Calculated properties

MgZn₄O₅ (I4̄m2, no. 119) | r²SCAN | electron effective mass: 0.23 m₀
ScGa4Al3N8 (Pm), -3% uniaxial strain along [100], other dimensions held | PET-OMat-S (machine-learned potential) | energy relative to the unstrained structure: 10.29 meV atom⁻¹ | uniaxial stress (tension positive): -9.558 GPa
lanthanum copper oxysulfide (LaCuOS) (P4/nmm, no. 129), under biaxial strain of +0.5% in the (110) plane | GGA-PBE | low-frequency dielectric constant: 25.4
CdHgS₂ (P3m1, no. 156) | GGA-PBEsol | average volume per atom: 25.2 Å³ per atom
TiNb₅CN₅ (P3m1, no. 156), at 8 GPa | GGA-PBEsol | computed electronic band gap: 0.00 eV
tetragonal PbTiO3 (P4mm), +0.8% uniaxial strain along [001] | PET-OMat-S (machine-learned potential) | average volume per atom: 14.1 Å³ per atom; vs expt.: unstrained PbTiO3 (P4mm): volume = 12.63 Å³/atom (diffraction)
CsSb4F13 (I-4) | r²SCAN | computed electronic band gap: 5.22 eV
InGaN2 (Pmc21), -1.5% uniaxial strain along [010] | GFN1-xTB (tight binding) (remark: without LO-TO splitting) | highest optical phonon frequency at Γ: 462 cm^-1
GeSi2 (Cm), -0.75% uniaxial strain along [001] | GGA-PBE | cell parameter a: 14.64 angstrom | b-axis length: 3.926 angstrom | lattice parameter c: 9.307 angstrom | ρ: 3.326 g/cm3 | average nearest-neighbour interatomic distance: 2.386 angstrom | minimum first-shell coordination distance d_min of Si: 2.362 angstrom
Cd₂HgZnSe₄ (Cm, no. 8) | Stillinger-Weber (force field) (remark: without LO-TO splitting) | highest optical phonon frequency at Γ: 303 cm^-1
LaScTiBiO₆ (Pm, no. 6), at 6 GPa | MACE-MPA-0 (machine-learned potential) | average volume per atom: 13.9 Å³ per atom
GeSi₂N₄ (Cc, no. 9), (001)-plane biaxial strain: -3%, cell clamped out of plane | HSE06@PBE | computed minimum vertical band gap: 5.355 eV
In₄GaSb₅ (Imm2, no. 44) | PET-OMAD-S (machine-learned potential) | arithmetic mean of the Voigt and Reuss shear moduli: 20.60 GPa | polycrystalline Young's modulus (Hill): 53.00 GPa | Voigt-Reuss-Hill Poisson ratio ν_VRH: 0.286 | H_V (empirical estimate): 3.110 GPa | longitudinal sound speed in the polycrystalline material: 3.484 km s⁻¹ | transverse acoustic velocity v_T in polycrystalline form: 1.906 km s⁻¹
MgHgIn₄S₈ (F4̄3m, no. 216), (110)-plane biaxial strain: +4.5%, cell clamped out of plane | GGA-PBEsol | electron effective mass: 0.06 m₀
6H-silicon carbide (P6₃mc, no. 186), starting from P63mc structure 2 | GGA-PBE | average volume per atom: 10.5 Å³ per atom; vs expt.: volume = 10.36 Å³/atom (6-layer polytype, diffraction)
Ru₂Ir₂Cu₃Al₇ (P4mm, no. 99) | r²SCAN | electronic density of states near the Fermi level (within about 0.4 eV): 0.252 states/eV per atom
Be2Zn2STe3 (Cm), +3% biaxial strain in the (001) plane, other dimensions held | AM05 | computed electronic band gap: 1.38 eV
Fe₆CoNi (Amm2, no. 38), under biaxial strain of +0.5% in the (001) plane | GGA-PBEsol | computed electronic band gap: 0.00 eV
Co2GeSi (P21) | revPBE (remark: doubtful: it includes the strain energy of another functional's geometry) | E_f: -0.31 eV/atom
TaVN2 (P-6), at 1.5 GPa | LDA | electronic density of states near the Fermi level (within about 0.4 eV): 0.219 states/eV per atom
LiPd₂Sb (Fm3̄m, no. 225) | GGA-PBEsol | electronic density of states near the Fermi level (within about 0.2 eV): 0.404 states/eV per atom | average Fermi velocity: 8.017 10⁵ m/s | arithmetic mean of the Voigt and Reuss shear moduli: 32.56 GPa | polycrystalline Young's modulus (Hill): 89.80 GPa | elastic constant C11: 139.5 GPa | elastic constant C12: 116.0 GPa
SnBiSbSe4, sheet | PW91 (remark: doubtful) | conduction band minimum below the vacuum level: 5.02 eV
PbSnSeTe (P4/mmm, no. 123), under biaxial strain of -3% in the (001) plane | revTPSS | average volume per atom: 29.0 Å³ per atom
CGT (CrGeTe₃), 2D sheet, with the lattice vectors of CrSiTe₃ | HSE03 | largest local spin magnetic moment μ_spin: 3.361 Bohr magnetons